* Ce<sub>2</sub>O<sub>2</sub>Te in P-3m1: MACE-MPA-0 (machine-learned potential) enthalpy of formation -2.89 eV per atom
* KRb2BiF6 in R3, #146: SCAN+rVV10 enthalpy of formation -2.82 eV per atom
* FrCsAg<sub>2</sub>Te<sub>2</sub> in P-3m1: PBEsol enthalpy of formation -0.61 eV per atom
* AgPbIrH<sub>6</sub> in P3m1: PET-OMat-S (machine-learned potential) enthalpy of formation 0.07 eV per atom
* HfZr<sub>5</sub>Ga<sub>3</sub>O<sub>3</sub> in Cm: PBEsol enthalpy of formation -1.50 eV per atom
* BaSbO2Cl in Cmcm: r2SCAN+D3(BJ)-ATM enthalpy of formation -2.37 eV per atom
* Mo8Al3B in P422: r2SCAN enthalpy of formation -0.02 eV per atom
* Ti<sub>4</sub>N<sub>3</sub> in I4/mmm: LDA (remark: doubtful: it includes the strain energy of another functional's geometry) enthalpy of formation -1.93 eV per atom
* Y2NO in R-3m: MS2 enthalpy of formation -2.53 eV per atom
* NaVOBr<sub>3</sub>Cl in P1: r2SCAN+rVV10 enthalpy of formation -1.65 eV per atom
* HfZrTiS6 in P312: HSE06+D3(BJ) enthalpy of formation -1.76 eV per atom
* chalcopyrite CuGaSe<sub>2</sub>: r2SCAN enthalpy of formation -0.58 eV per atom [expt.: formation enthalpy -316.6 kJ/mol]
* NiAuSn4 in P4/mmm: SevenNet-l3i5 (machine-learned potential) enthalpy of formation -0.14 eV per atom
* Y<sub>2</sub>ScGaN<sub>4</sub> in Pmmm: SCAN+rVV10 (remark: doubtful: it includes the strain energy of another functional's geometry) enthalpy of formation -1.48 eV per atom
* Rb<sub>3</sub>NbO<sub>4</sub> in Imm2: r2SCAN enthalpy of formation -2.31 eV per atom
* SrMgPtGe<sub>2</sub> in I-4m2: r2SCAN enthalpy of formation -0.70 eV per atom
* Ca<sub>2</sub>IrRhN<sub>2</sub> in Pmmm: vdW-DF enthalpy of formation -0.89 eV per atom
* TaSi2C3 in P63mc: optB88-vdW enthalpy of formation -0.07 eV per atom
* CoNiAgCu in Pmm2: MS-B86bl enthalpy of formation 0.23 eV per atom
* CdAs<sub>2</sub> in Pna2<sub>1</sub>: optB86b-vdW (remark: doubtful: it includes the strain energy of another functional's geometry) enthalpy of formation 0.00 eV per atom [expt.: CdAs2 (I4122): formation enthalpy -23.4 kJ/mol (by electromotive force measurements)]
* Sc2O2S in Immm: PBEsol enthalpy of formation -3.11 eV per atom [expt.: Sc2O2S (hexagonal, P63/mmc): formation enthalpy -1828 kJ/mol (298 K)]
* NiPd<sub>5</sub>In<sub>2</sub>Sn<sub>4</sub> in Immm: PBEsol enthalpy of formation -0.47 eV per atom
* Mg<sub>4</sub>SiSn in P4/mmm: PBEsol enthalpy of formation -0.17 eV per atom
* ZrInAl<sub>2</sub> in I-4m2: r2SCAN enthalpy of formation -0.41 eV per atom